First-principles data

- AgZn2InTe4 in I-4: r2SCAN+rVV10 volumetric mass density 5.86 g/cm³, energy above the convex hull of competing phases 7 meV/atom, cohesive energy 2.82 eV atom⁻¹
- hexagonal Mn$_{2}$Ge (11$\bar{2}$0) in P6$_{3}$/mmc: DFT (r2SCAN) γ$_{surf}$ 1.09 J m⁻²
- orthorhombic DySc$_{2}$Bi in Cmcm: DFT (r2SCAN) incompressibility 65 GPa
- orthorhombic Ca$_{2}$InN in Cmcm: DFT (PBEsol) average volume per atom 21.3 Å3/atom; vs measured: volume = 22.16 Å³/atom (diffraction)
- monoclinic K$_{2}$HfTe$_{3}$ (010) in C2/m: DFT (r2SCAN) γ$_{surf}$ 0.29 J m⁻²
- monoclinic InWO$_{4}$ in C2/m: DFT (r2SCAN) average volume per atom 11.9 Å3/atom
- monoclinic Cd$_{2}$ZnTe$_{3}$ in Cc, temperature: 600, bands: hse06, carriers: holes, doping: 19: r2SCAN's bands fitted to HSE06's (without spin-orbit coupling) HSE06 bandgap used in the calculation 1.77 eV
- Li5Ag in C2/m: DFT (r2SCAN) r2SCAN London penetration depth λ$_{L}$ in the clean limit, including any SOC correction 40 nm, intrinsic coherence length ξ$_{0}$ (r²SCAN, SOC-corrected where applicable) 1577 nm, twice the first moment of the Eliashberg function α²F(ω) 246.7 meV², logarithmic average phonon frequency ω$_{log}$ in r2SCAN, including any spin-orbit correction 15.0 meV
- cubic Hf$_{3}$N$_{4}$ in Fd$\bar{3}$m: Boltzmann equation in r2SCAN wave-like tunneling fraction of the lattice thermal conductivity at 300 K from the Boltzmann transport equation with r2SCAN 4.36 %, lattice thermal conductivity anisotropy ratio κ$_{max}$/κ$_{min}$ at 300 K (BTE, r2SCAN) 1.00, lowest principal lattice thermal conductivity at 300 K from the phonon Boltzmann equation with r2SCAN force constants 12.19 W m-1 K-1, average frequency-normalised phonon linewidth at 300 K (Boltzmann transport, r2SCAN) 1.84 %, κ$_{l}$,avg at T = 300 K (r²SCAN) 12.2 W m-1 K-1
- ZrW2O8 in C2/m: r2SCAN+rVV10 computed band gap E$_{g}$ 3.76 eV; vs measured: ZrW2O8 (P213): band gap = 4.0 eV
- hexagonal LaRh$_{3}$B$_{2}$ in P6/mmm: DFT (PBEsol) resistivity of a square wire of width 8 nm at 300 K 16.7 micro-ohm cm
- Ruddlesden–Popper Ba$_{3}$Sn$_{2}$O$_{7}$: DFT (r2SCAN) phononic thermal conductivity κ$_{ph}$ parallel to the crystallographic a axis at 300 K from the BTE at the r2SCAN level 6.26 W m-1 K-1, lattice thermal conductivity along the b axis at 300 K (BTE, r2SCAN) 6.26 W m-1 K-1, lattice thermal conductivity along the c axis at 300 K (BTE, r2SCAN) 3.35 W m-1 K-1, phonon MFP at 50% of cumulative κ$_{L}$ at 300 K from the Boltzmann transport equation with r2SCAN 34.5 nm, mean κ$_{lat}$ at 300 K with no phonon–isotope scattering (r2SCAN phonon BTE) 5.32 W m-1 K-1, four-phonon contribution to the total scattering rate of heat-carrying phonons at 300 K (BTE, r2SCAN) 9.1 %
- rhombohedral LaCr$_{3}$(BO$_{3}$)$_{4}$ in R32: r2SCAN+U volumetric mass density 4.40 g/cm³, energy above the convex hull of competing phases 8 meV/atom
- SrNb2O6 in C2/c: DD-r2SCANH with spin-orbit coupling lowest direct band-to-band transition energy minus band gap in DD-r2SCANH 0.07 eV
- tetragonal YIr$_{2}$P in I4$_{1}$/amd: DFT (PBEsol) net magnetization 0.00 μ_B/atom
- orthorhombic Ca$_{5}$VN$_{5}$ in Pbcm: DFT (r2SCAN) volumetric mass density 3.18 g/cm³, energy above the convex hull of competing phases -81 meV/atom, cohesive energy 4.83 eV atom⁻¹
- cubic Hf$_{3}$ZrN$_{3}$ in I$\bar{4}$3m: DFT (r2SCAN) average volume per atom 13.4 Å3/atom
- cubic ZrIrBi in F$\bar{4}$3m: hybrid DFT (HSE06) computed band gap E$_{g}$ 0.91 eV
- BaZn2O3 in Cmc21: hybrid DFT (HSE06) computed minimum direct band gap 3.55 eV, computed fundamental gap including spin–orbit effects 3.54 eV
- tetragonal MgBeTe$_{2}$ in I$\bar{4}$2d: hybrid DFT (HSE06) computed minimum direct band gap 2.86 eV, computed fundamental gap including spin–orbit effects 2.57 eV
- silver subfluoride (Ag2F) in P-3m1: the RPA on formation and cohesion (on r2SCAN's orbitals) E$_{f}$ (RPA) -0.71 eV atom⁻¹, E$_{coh}$ (RPA) 2.78 eV atom⁻¹; vs measured: formation enthalpy = -211 kJ/mol (298.15 K)
- rhombohedral MnSnF$_{6}$ in R$\bar{3}$: DFT (r2SCAN) average volume per atom 14.4 Å3/atom; vs measured: volume = 14.93 Å³/atom (diffraction)
- hexagonal Lu$_{5}$Pb$_{3}$ in P6$_{3}$/mcm: DFT (r2SCAN) net magnetization 0.00 μ_B/atom
- monoclinic Al$_{2}$Sn$_{2}$O$_{7}$ in C2/c: r2SCAN+rVV10 E$_{form}$ -2.42 eV atom⁻¹
- D0a TiCu$_{3}$: DFT (r2SCAN) E$_{form}$ -0.10 eV atom⁻¹
- triclinic V$_{2}$OF$_{5}$ in P1: DFT (r2SCAN) average volume per atom 12.5 Å3/atom
- Pt3Au in R-3m: DFT (r2SCAN) incompressibility 238 GPa
- rhombohedral TaSe in R$\bar{3}$m: r2SCAN+rVV10 volumetric mass density 10.27 g/cm³, energy above the convex hull of competing phases 62 meV/atom, cohesive energy 6.21 eV atom⁻¹, D(E$_{F}$) 0.34 per eV per atom
- cubic LiCa$_{4}$B$_{3}$N$_{6}$ (100) in Im$\bar{3}$m, alternate slab termination: DFT (r2SCAN) (remark: may be polar) γ$_{surf}$ 1.73 J m⁻²
- orthorhombic Ba$_{2}$AuCd$_{5}$ in Amm2: DFT (r2SCAN) volumetric mass density 7.50 g/cm³, energy above the convex hull of competing phases 64 meV/atom, cohesive energy 1.97 eV atom⁻¹, D(E$_{F}$) 0.59 per eV per atom
- orthorhombic Zr$_{3}$WN$_{6}$ in Iba2: DD-r2SCANH with spin-orbit coupling computed band gap E$_{g}$ 2.26 eV
- triclinic Hf$_{3}$TiO$_{8}$ in P$\bar{1}$: HSE06, on the structure from r2SCAN electronic contribution to the relative permittivity at the HSE06 level 4.66